DFT results

Crystal	Space group	Case	Functional	Remark	Result	experiment
IO₆Se₁₇Te₆	P1	-	DFT-PBEsol	-	lattice constant a 7.657 angstrom; unit cell dimension b 10.19 angstrom; unit cell dimension c 10.34 angstrom	-
ordered NaBr₀.₂I₀.₈	I4/mmm	Te_I (site 2 of 2), 1 in 12	DFT-PBEsol	-	substitutional energy 2.76 eV	-
ordered Tl₂S₀.₅Te₀.₅	P1̄	-	DFT-PBEsol	-	Hill shear modulus 9.87 GPa; polycrystalline Young's modulus (Hill) 25.68 GPa; ν (Hill average) 0.301; speed of sound (longitudinal, polycrystalline) 2.012 km/s; transverse acoustic velocity vT in polycrystalline form 1.073 km/s; Debye temperature from elastic constants 112.9 K	-
BaGdO₂	C2/m	-	DFT-PBEsol	-	N(E) within ~0.4 eV of EF 0.464 states/eV per atom; spin polarisation near the Fermi level -44.28 %; maximum local spin moment 6.732 μ_B	-
beta-indium monoselenide	-	-	r²SCAN+D3(BJ)	-	volume 29.7 Å^3/atom	-
FeNS	Pmn2₁	-	DFT-PBEsol	-	heat of formation -0.24 eV/atom	-
Ba2Pd4SnSb3	C222	-	DFT-HSE06	-	N(E) within ~0.4 eV of EF 0.426 states/eV per atom	-
Ni₇Ti₆(101̄1) surface	R3̄m	12.1 Å film	DFT-r2SCAN	-	surface formation energy 2.57 J/m^2	-
Bi₃Pd₄(101) surface	I4/mmm	10.4 Å film	DFT-PBEsol	-	mean nearest-neighbor separation 2.806 angstrom; separation of the film's two opposite outermost atomic planes 8.915 angstrom; closest atom–atom distance 2.726 angstrom	-
KCrS2	P-3m1	(10-10) surface, 12.4 Å film	r²SCAN+SOC	-	electron affinity (EA) 3.11 eV	-
Cr₅Mn	-	(100) film, about 13 Å thick ({100} on the underlying cubic axes)	DFT (LDA)	doubtful: the run may have ended in a false, metastable or unconverged electronic or spin state	N(E) within ~0.2 eV of EF 1.396 states/eV per atom; maximum local spin moment 0.000 μ_B	-
CuTa₂W	-	(110) film, about 9 Å thick, with Rh for the outermost Cu	DFT (LDA)	-	WF 4.73 eV	-
AgHfZr(100) surface	P4/nmm	4.6 Å film	DFT-PBEsol	-	N(E) within ~0.2 eV of EF 1.230 states/eV per atom	-
ZnBi2F12	P-1	sheet, 1 layer	r²SCAN+D3(BJ)+SOC	-	computed smallest direct gap 3.102 eV	-
monoclinic lanthanum vanadate	-	Ti_V, 1 in 4	r²SCAN+D3(BJ)-ATM	-	substitutional energy 1.41 eV	-
ilmenite nickel titanate	R3̄	Sc_Ti, 1 in 8	DFT-HSE06	not the ground state; doubtful: it includes the strain energy of another functional's geometry	substitutional energy 2.14 eV	-
sodium diselenide (NaSe)	P6₃/mmc	Cl_Se, 1 in 16	DD-r²SCANH	doubtful	computed largest Eg near the Fermi energy 1.263 eV	-
Si2GeSn	Ama2	neutral Sn vacancy, 32-atom cell, from the pure elements	DFT-r2SCAN	-	E_form 0.15 eV	-
TaMo4Se10	P1	Sb substituting for Mo (site 3 of 4), 1 in 8	r²SCAN+D3(BJ)	doubtful: it includes the strain energy of another functional's geometry	substitutional energy 3.58 eV	-
InAl3P2As2	P-4m2	Be substituting for Al (next to 2 As and 2 P), 1 in 12	DFT-PBEsol	-	computed largest Eg near the Fermi energy 1.106 eV; computed HOMO-LUMO energy gap ΔEHL 0.000 eV	-
TaMo3Se6Te2	Cm	-	DFT (LDA)	doubtful: it includes the strain energy of another functional's geometry	heat of formation -0.61 eV/atom	-
AlGeV₆	Pm3̄	Ga_Ge, 1 in 4	DFT-r2SCAN	-	substitutional energy 0.61 eV	-
cubic barium stannate	-	Lu_Sn, 1 in 8	BEEF-vdW	-	substitutional energy -3.70 eV	-
Al₈NiTa₂Ti	Fmmm	-	SevenNet-0 (machine-learned potential)	-	volume 15.5 Å^3/atom	-
AgBC4N4	P-43m	Zr substituting for Ag, 1 in 4	DFT-r2SCAN	-	net μ_spin per cell 1 μ_B; maximum local spin moment 0.325 μ_B	-
AgCu	P4/nmm	-	r²SCAN+SOC	-	N(E) within ~0.2 eV of EF 0.286 states/eV per atom	-
TaNb2Si2	P4/mbm	(101) surface, 12.3 Å film	DFT-PBEsol	-	N(E) within ~0.2 eV of EF 0.603 states/eV per atom	-
Sr3CaAl8	R3m	K substituting for Sr (next to 12 Al, 3 Ca and 1 Sr), 1 in 12	DFT-PBEsol	-	N(E) within ~0.4 eV of EF 0.538 states/eV per atom	-
AlAsGa₃N₃	Pm	Vac_N× (site 4 of 6), 32-atom cell, from the pure elements	DFT-HSE06	doubtful: it includes the strain energy of another functional's geometry	E_form 2.39 eV	-
uranium trioxide (UO₃)	P2₁2₁2₁	-	r²SCAN+rVV10	-	computed smallest direct gap 2.287 eV	UO3 (P21): band gap = 2.17 eV (experimental value quoted from Idriss)
face-centered cubic zirconium	-	Zrᵢ×, 27-atom cell	DFT-HSE06	-	N(E) within ~0.4 eV of EF 1.133 states/eV per atom	-
BaCa3Al8	P3m1	neutral Ca-on-Al antisite (site 2 of 4), 36-atom cell	HSEsol	-	N(E) within ~0.4 eV of EF 0.406 states/eV per atom	-